Simulation summary

compound; symmetry; system; measured; method; remark; result
Ga2 In1 P3; Imm2; -; -; DD-r2SCANH with spin-orbit coupling; -; DD-r2SCANH minimum direct gap minus fundamental gap 0.04 eV
Cs2LiBiO3; P21/m; temperature: 300; -; Boltzmann equation in PET-MAD, on a structure that the potential relaxed and DFT didn't; -; mode-averaged relative phonon linewidth ⟨Γ/ω⟩ (MLFF + BTE, 300 K) 10.40 %
Cu2 Na1; Fd-3m; -; -; r²SCAN; -; "volumetric mass density 5.47 g/cm^3; energy relative to competing phases 126 meV atom⁻¹; cohesive energy 2.83 eV/atom; electronic DOS g(E_F) 0.27 per eV per atom"
ordered CsTa0.4Nb0.6O2F2 (010); Cm; -; -; r²SCAN; -; surface energy 0.16 J/m^2
Nb2 Si1 Te4; P-1; -; -; r2SCAN+rVV10; -; atomic volume 25.9 Å³ per atom
ReCoSi3; Pbcn; -; -; r²SCAN; -; enthalpy of formation -0.32 eV/atom
Cs3 I6 Na1 Te3 Zr2; P6_3/mmc; -; -; r2SCAN+rVV10; -; magnetic moment per atom 0.00 μB per atom
Li4 Mo1 O5; I4; -; Li4 Mo1 O5 (P-1): volume = 8.91 Å³/atom (diffraction); r2SCAN+U; -; atomic volume 8.9 Å³ per atom
Bi1 La1 O2 Te1; Cmcm; -; -; r2SCAN+rVV10; -; magnetic moment per atom 0.00 μB per atom
claudetite (arsenic trioxide); -; -; density = 4020 kg/m³, or 4.02 g/cm³ (monoclinic (claudetite II)), cohesive energy = 4.1007 eV per atom (claudetite, 0 K); r2SCAN+rVV10; -; "volumetric mass density 4.29 g/cm^3; energy relative to competing phases -127 meV atom⁻¹; cohesive energy 4.23 eV/atom"
Fe1 Mg30 O32 V1; P4/mmm; -; -; Boltzmann equation in r2SCAN+U; -; mean relative phonon linewidth at 300 K (BTE, r2SCAN+U) 0.81 %
As1 P1; P6_3mc; orbitals: As P; -; r2SCAN+D4; -; "exfoliation energy 15.2 meV/Å^2; As s contribution to the monolayer valence band maximum 0.00 %; As p-orbital character of the VBM in the freestanding monolayer 43 %; P s contribution to the monolayer valence band maximum 0.00 %; P p-orbital character of the VBM in the freestanding monolayer 54 %; proportion of arsenic s states at the bottom of the conduction band of a free-standing single layer 6 %"
O5 Pb2 Tl2 V1; P2_1/m; temperature: 300; -; Boltzmann equation in PET-OMat, on a structure that the potential relaxed and DFT didn't; -; "mean lattice thermal conductivity κ_L at 300 K (BTE, machine learning potential) 0.68 W/(m K); κ_ph at 300 K along the most thermally conductive direction, from the BTE using a machine learning potential (MLP) 1.17 W/(m K); phonon thermal conductivity κ_ph in the direction where it is lowest, from the Boltzmann equation with an ML potential at 300 K 0.38 W/(m K); highest-to-lowest directional ratio of lattice thermal conductivity κ_l at 300 K obtained by solving the BTE with a machine learning potential (MLP) 3.07; isotropic average of κ_l at 300 K in the absence of isotopic disorder (MLFF-based Boltzmann transport calculation) 0.68 W/(m K); mode-averaged relative phonon linewidth ⟨Γ/ω⟩ (MLFF + BTE, 300 K) 7.19 %"
TaReP2; P-6m2; -; -; r²SCAN; -; bulk modulus B_0 235 GPa
ordered Ir2Te0.5Se2.5; P2_12_12; -; -; r2SCAN+rVV10; -; bulk modulus B_0 157 GPa
Si10 Ta2 W3 (11-2); C2/m; -; -; r²SCAN; -; WF 5.05 eV
BiGeTe4; P-3m1; -; -; r²SCAN; -; "volumetric mass density 6.68 g/cm^3; energy relative to competing phases 80 meV atom⁻¹; cohesive energy 2.62 eV/atom"
Ag3 Eu6 Te14 Tl1; P6_3/mcm; -; -; HSE06; -; computed smallest valence-to-conduction band separation at the same k-point 1.38 eV
Li1 O3 Pa1; R3c; -; -; r²SCAN; -; atomic volume 13.2 Å³ per atom
Sb4 Th3; I-43d; -; -; r²SCAN; -; "volumetric mass density 9.26 g/cm^3; energy relative to competing phases -88 meV atom⁻¹; cohesive energy 5.09 eV/atom"
tetragonal AgI; P4/nmm; -; -; DD-RSH-CAM with spin-orbit coupling; -; computed DD-RSH-CAM minimum direct gap minus fundamental gap 0.00 eV
Ba1 S4 Sn3; Pm; -; -; strained cells' levels (r2SCAN, without spin-orbit coupling); -; hole deformation potential Ξ_h 2.6 eV
Hf3 O1 Rh1 (001); Cmcm; -; -; PBEsol; -; surface energy 1.92 J/m^2
Br2 N1 Re1; Imm2; temperature: 300; -; Boltzmann equation in PET-MAD, on a structure that the potential relaxed and DFT didn't; -; "off-diagonal fraction κ_OD/κ_L at 300 K (phonon Boltzmann transport, MLFF) 0.00 %; 4-phonon scattering normalised by total scattering for heat-transporting modes at 300 K (phonon Boltzmann equation, MLFF) 13.0 %; phonon mean free path at 50% cumulative lattice thermal conductivity at 300 K (BTE, machine-learning potential) 41.7 nm; aa component of the lattice thermal conductivity tensor at 300 K (phonon Boltzmann equation, ML interatomic potential) 17.47 W/(m K); lattice thermal conductivity along the b axis at 300 K from the Boltzmann transport equation with a machine-learning potential 0.38 W/(m K); MLIP-based BTE lattice thermal conductivity along c at 300 K 7.47 W/(m K)"
actinium oxyfluoride (AcOF); F-43m; (111) slab; -; r²SCAN; may be polar; surface energy 0.99 J/m^2
HfSn2Se4; Pbam; -; -; HSE06; -; computed E_g 1.29 eV
ordered BaHg3Zr0.5Ti3.5O12; R3; -; -; r2SCANh; -; atomic volume 12.0 Å³ per atom
Ra1 Te3; P-42_1m; -; -; HSE06; -; computed smallest valence-to-conduction band separation at the same k-point 1.60 eV
Cd5 I4 P2 (010); C222; -; -; r2SCAN+rVV10; -; E_vac − E_VBM 5.91 eV
B2 Co1 Ni1 Ta1; I-4m2; -; -; r²SCAN; -; "shear modulus μ 202 GPa; E-modulus 498 GPa"
LaTiN2; Pmmn; -; -; r²SCAN; -; bulk modulus B_0 170 GPa
Ca2HfSnN4; R-3m; -; -; r2SCAN+rVV10; -; "volumetric mass density 6.96 g/cm^3; energy relative to competing phases 1 meV atom⁻¹; cohesive energy 5.51 eV/atom"